TM gives an As-on-N substitution in rhombohedral VTi3C3N (R3m, no. 160) (1 in every 4 substituted) a density of states within about 0.4 eV of the Fermi level of 0.332 states/eV per atom.
DFT-r2SCAN gives S substituting for As (site 2 of 2) in In8N3As5 (I-4m2) (1 in 10) a lattice constant a of 8.070 Å, a lattice constant c of 11.26 Å, a mean distance from the doped site to its 4 nearest neighbours of 2.597 Å and a change in volume per atom of -0.547 %.
MACE-MPA-0 (machine-learned potential) predicts that hexagonal Zr3PdAu2Zn3 (P-62m, no. 189) has a shear modulus (Hill average) of 34.82 GPa, a Young's modulus (Hill average) of 95.05 GPa, an elastic constant C11 of 185.6 GPa, an elastic constant C12 of 94.33 GPa, an elastic constant C13 of 108.2 GPa and an elastic constant C33 of 112.2 GPa.
DFT-HSE06 predicts that a Hg-on-Ga substitution in tetragonal Ca3Pt4Ga4 (I-42m, no. 121) (1 in every 12 substituted) has a density of states within about 0.4 eV of the Fermi level of 0.294 states/eV per atom.
HSEsol predicts that cubic In3Sn (Pm-3m, no. 221) (remark: doubtful) has a density of states within about 0.4 eV of the Fermi level of 0.491 states/eV per atom.
rVV10 gives a two-dimensional crystal of tetragonal FeRhSe2 (P-4m2, no. 115) (3-layer stack) a work function of 4.21 eV.
AM05 predicts that the (101) face of tetragonal ZrCo2Ni4 (I4/mmm, no. 139) (t_film = 7.3 Å) (remark: doubtful: it includes the strain energy of another functional's geometry) has a surface energy of 2.94 J/m².
DFT-PBEsol predicts that monoclinic HgAl2Ga2Sb4Te (Pm, no. 6) (remark: doubtful: the gap is so narrow that the bands may be inverted) has an electron effective mass of 0.03 electron masses.
DFT-PBEsol gives the (100) surface of UMn4P2 (P42/mnm) (3.5 Å film) (remark: doubtful) a density of states within about 0.2 eV of the Fermi level of 1.377 states/eV per atom, a spin polarisation near the Fermi level of -40.88 % and a largest spin moment on one atom of 2.787 μB.
r²SCAN+rVV10 gives the (110) face of tetragonal Ag7Cu3 (P4/mmm, no. 123) (t_film = 4.0 Å) a density of states within about 0.2 eV of the Fermi level of 0.290 states/eV per atom.
OFR2 predicts that a Cs-on-Ba substitution in hexagonal BaNiO3 (P6_3mc, no. 186) (1 in every 6 substituted) (remark: doubtful) has a substitution energy of 4.67 eV.
HSE03 gives the (100) surface of Ag2GaBO4 (I-4) (12.1 Å film) a computed smallest direct gap of 2.065 eV.
SevenNet-0 (machine-learned potential) gives a Pb-on-As substitution in trigonal BaLaNi2As2 (P-3m1, no. 164) (1 in every 8 substituted) a substitution energy of 1.85 eV.
SOGGA11 predicts that hexagonal HfMn5O6 (P-6, no. 174) (remark: not the ground state) has a volume of 12.3 Å³ per atom.
DFT-PBEsol gives a Co-on-Ag substitution in rhombohedral AgNCO (R-3, no. 148) (1 in every 6 substituted) a substitution energy of 0.75 eV.
DFT-r2SCAN gives a B-on-Ge substitution in stannite Cu2HgGeS4 (1 in every 4 substituted) a lattice constant a of 5.441 Å, a lattice constant c of 10.38 Å, a mean distance from the doped site to its 4 nearest neighbours of 1.962 Å and a change in volume per atom of -3.404 %.
MVS predicts that B2 ZrCo (remark: not the ground state) has a magnetic moment of 0.49 μB per atom.
DFT-HSE06 gives the (010) surface of In2AlBSb4 (Cm) (4.3 Å film) an electron affinity of 3.75 eV.
DFT-PBEsol gives the (10-10) face of hexagonal Ga3Bi (P6_3/mmc, no. 194) (t_film = 11.4 Å) a work function of 4.19 eV.
DFT-r2SCAN gives the (001) face of monoclinic Ag2TeO3 (P2_1/c, no. 14) (t_film = 7.2 Å) an electron affinity of 3.18 eV.
r²SCAN+rVV10 predicts that Mn substituting for Ag in Na2AgSbCl6 (R3) (1 in 4) (remark: doubtful: it includes the strain energy of another functional's geometry) has a substitution energy of -0.43 eV.
DFT-HSE06 gives a neutral Ge-site vacancy (3-fold site) in a sheet of Ge2O3 (calculated in a cell of 30 atoms) an ionization energy of 6.90 eV.
PET-OMat-S (machine-learned potential) gives TaCo2In (Fm-3m) a formation energy of -0.11 eV per atom.
When VMn2Ga (Fm-3m) is measured, the volume is 14.15 Å³/atom (diffraction). SevenNet-0 (machine-learned potential) gives cubic VMn2Ga (Fm-3m, no. 225) a volume of 12.3 Å³ per atom.
DFT (LDA) gives RbNiInCl6 (P312) a largest spin moment on one atom of 1.412 μB.
DFT-r2SCAN predicts that an Al-on-Sn substitution (site 2 of 2) in tetragonal SnSi3 (P-4m2, no. 115) (16.7% Al doping) has a lattice constant a of 3.995 Å, a lattice constant c of 17.36 Å, a mean distance from the doped site to its 4 nearest neighbours of 2.464 Å and a change in volume per atom of -1.452 %.
DFT-r2SCAN gives a neutral F vacancy in LiF2H (R-3m) (32-atom cell) a mean outward shift of the defect site's first shell of neighbours of -0.548 Å and a largest shift of a host atom of 0.548 Å.
r²SCAN+D3(BJ) gives Sb substituting for W (site 2 of 2) in Nb2W2S7Te (P3m1) (1 in 6) a substitution energy of 4.26 eV.
SevenNet-l3i5+D3(BJ) (machine-learned potential) gives Cd3Hg2STe4 (P1) a lowest optical phonon at the zone centre (negative if imaginary) of 16.44 cm⁻¹.
GAM predicts that Co substituting for Mg in Mg2Si (Fm-3m) (1 in 16) (remark: doubtful: the moment doesn't fit the electron count, so bands are partly filled on this k-mesh) has a net spin moment of the cell of 0.703 μB and a largest spin moment on one atom of 0.924 μB.
DFT-HSE06 predicts that a two-dimensional crystal of NaTaOCl4 has an electron affinity of 4.69 eV.
r²SCAN-L gives cubic PdPt3In4 (Im-3m, no. 229) a volume of 18.0 Å³ per atom.